{"compound": "ZnTe", "space_group": "F-43m", "system": "(110) surface, 13.1 Å film", "method": "GGA-PBE", "ionization potential (IP) [eV]": 5.19, "experiment": "ionisation energy 5.76 eV ((110) face)"}
{"compound": "rutile-type zirconia", "system": "(001) surface plane, 8.1 Å thick film", "method": "GGA-PBEsol", "surface energy per unit area [J/m2]": 1.95, "experiment": "ZrO2 (amorphous): mean surface energy 0.5 J/m² (surface in air, drop solution calorimetry)"}
{"compound": "AlB₂P₂As", "space_group": "Imm2", "method": "GGA-PBEsol", "volume per atom [Å³/atom]": 14.9}
{"compound": "In3GaAlP2As3", "space_group": "Cm", "method": "r²SCAN+D3(BJ)", "remark": "doubtful: it includes the strain energy of another functional's geometry", "E_mix (ref. In₄AlP₂As₃ and Ga₄AlP₂As₃, both Cm) [meV atom⁻¹]": 8.031}
{"compound": "GeSi3", "space_group": "Imm2", "method": "rev-vdW-DF2", "theoretical VBM–CBM gap [eV]": 0.60}
{"compound": "copper", "method": "EAM (force field)", "longitudinal sound speed in the polycrystalline material [km/s]": 4.752, "polycrystalline shear wave velocity [km/s]": 2.317, "Debye temperature (elastic) [K]": 340.2, "experiment": "longitudinal speed of sound 4620 m/s (mode not stated in source), transverse speed of sound 2.325 km/s (polycrystal, 295 K), Debye temperature 315 K (3-layer polytype, calorimetric, fitted where Cm = half of 3R)"}
{"compound": "BiSbSTe₂", "space_group": "R3m", "system": "Cl_S center, 1 out of 7", "method": "MACE-MPA-0 (machine-learned potential)", "remark": "doubtful: it includes the strain energy of another functional's geometry", "ΔE_sub [eV]": -0.55}
{"compound": "CdSnPAs", "space_group": "R3m", "method": "PET-OMAD-S (machine-learned potential)", "volume per atom [Å³/atom]": 26.8}
{"compound": "InGa₂P₃", "space_group": "I4̄m2", "system": "neutral v_In center, supercell size: 30 atoms, reference: pure elements", "method": "r²SCAN+D3(BJ)", "remark": "doubtful: it includes the strain energy of another functional's geometry", "formation enthalpy [eV]": 4.36}
{"compound": "Al₃SbP₂", "space_group": "Cc", "system": "neutral v_Sb center, supercell size: 36 atoms, reference: pure elements", "method": "GGA-PBE", "remark": "doubtful", "formation enthalpy [eV]": 3.23}
{"compound": "MgV2O6", "space_group": "C2/m", "system": "neutral V vacancy, 27-atom cell", "method": "GGA-PBEsol", "average displacement of first-nearest-neighbor atoms away from the defect site [Å]": -0.047, "largest displacement of a host atom [Å]": 0.847}
{"compound": "In₆P₄SbAs", "space_group": "Cm", "method": "r²SCAN", "mean interatomic distance between arsenic and its 4 nearest neighbouring atoms [Å]": 2.650, "mean interatomic distance between antimony and its 4 nearest neighbouring atoms [Å]": 2.781}
{"compound": "potassium pentafluoroaluminate", "space_group": "P4/mmm", "system": "neutral v_K center, 32 atoms per supercell", "method": "AM05", "theoretical maximum gap around the Fermi energy [eV]": 7.003, "theoretical gap between the highest occupied and lowest unoccupied levels [eV]": 0.000}
{"compound": "barium hafnium sulfide", "space_group": "P3m1", "system": "(112̄0) surface plane, 8.9 Å thick film", "method": "PBE0@PBE", "ionization potential (IP) [eV]": 5.24}
{"compound": "cubic perovskite CaNiH₃", "system": "Sr_Ca center, 1 out of 8", "method": "GGA-PBE", "remark": "doubtful", "DOS within ~0.4 eV of E_F [states/eV per atom]": 0.198}
{"compound": "zirconium nitride fluoride", "space_group": "F4̄3m", "system": "(110) surface plane, 7.3 Å thick film", "method": "AM05", "surface energy per unit area [J/m2]": 0.77}
{"compound": "KCl", "system": "(110) film, about 8 Å thick, with Na for the outermost K", "method": "GGA-PBEsol", "EA [eV]": 2.63}
{"compound": "beta-gallium oxide", "space_group": "C2/m", "system": "(100) surface plane, 18.2 Å thick film", "method": "HSE06@PBE", "ionization potential (IP) [eV]": 8.40}
{"compound": "Ta₂NbC₃", "space_group": "I4/mmm", "method": "SevenNet-0 (machine-learned potential)", "volume per atom [Å³/atom]": 11.3}
{"compound": "ruthenium", "system": "thin film exposing the (101̄0) face, approx. thickness 12 Å, Fe instead of the outermost Ru", "method": "PW91", "DOS within ~0.2 eV of E_F [states/eV per atom]": 1.182, "spin polarisation in the vicinity of the Fermi level [%]": -14.45, "maximum site-projected spin moment [Bohr magnetons]": 2.671}
{"compound": "La2AuAgAl6", "space_group": "Cmm2", "system": "Pb substituting for Al (next to 1 Ag and 4 Al), 1 in 18", "method": "GGA-PBEsol", "lattice parameter along the a axis [Å]": 6.165, "unit-cell edge length b [Å]": 6.188, "unit-cell parameter c [Å]": 10.94, "average nearest-neighbor distance at the 5-coordinate dopant site [Å]": 2.827, "atomic volume change ΔΩ/Ω_0 [%]": 1.716}
{"compound": "SnBiInTe₄", "space_group": "R3m", "method": "optB86b-vdW", "remark": "doubtful: it includes the strain energy of another functional's geometry", "E_f [eV per atom]": -0.26}
{"compound": "Na2Ag3Cl5", "space_group": "C2/m", "system": "(010) surface, 5.9 Å film", "method": "PET-OMAD-S (machine-learned potential)", "surface energy per unit area [J/m2]": 0.34}
{"compound": "Ga₂SeS", "system": "atomically thin sheet", "method": "r²SCAN+D3(BJ)", "remark": "doubtful", "EA [eV]": 3.50}
{"compound": "VOCl", "system": "sheet", "method": "GGA-PBEsol", "WF [eV]": 5.25}
{"compound": "B2 cesium iodide", "system": "(110) surface plane, 12.7 Å thick film", "method": "r²SCAN", "remark": "doubtful: it includes the strain energy of another functional's geometry", "surface energy per unit area [J/m2]": 0.13}
{"compound": "SnCSi6", "space_group": "R3m", "system": "(11-20) surface, 7.5 Å film", "method": "GGA-PBE", "DOS within ~0.2 eV of E_F [states/eV per atom]": 0.202}
{"compound": "Al2PAs", "space_group": "R3m", "system": "(11-20) surface, 7.9 Å film", "method": "GGA-PBEsol", "ionization potential (IP) [eV]": 5.57}
{"compound": "Bi2Cl3I3", "system": "sheet", "method": "revPBE+D3(BJ)", "remark": "doubtful", "EA [eV]": 4.01}
{"compound": "FeNiB₂", "space_group": "Amm2", "system": "(010) surface plane, 5.7 Å thick film", "method": "GGA-PBEsol", "WF [eV]": 4.81}
{"compound": "nickel monosilicide", "system": "thin film exposing the (001) face, approx. thickness 9 Å, Ir instead of the outermost Ni", "method": "DFT-LDA", "WF [eV]": 5.09}
{"compound": "niobium", "system": "neutral v_Nb center, supercell size: 32 atoms, reference: pure elements", "method": "PET-OMAD-S (machine-learned potential)", "formation enthalpy [eV]": 2.56, "experiment": "Nb (bcc, Im-3m): vacancy formation energy 2.65 eV"}